Simulation summary

formula & space group & theory & mean atomic volume [A^3/atom] & experiment \\
\hline
zirconium platinum nitride Zr$_3$PtN & Cmcm & PBEsol & 16.7 & - \\
CaF$_2$ (calcium fluoride) & Pnma & HSE06 & 12.6 & CaF2 (Fm-3m): volume = 13.59 Å³/atom (298 K, diffraction) \\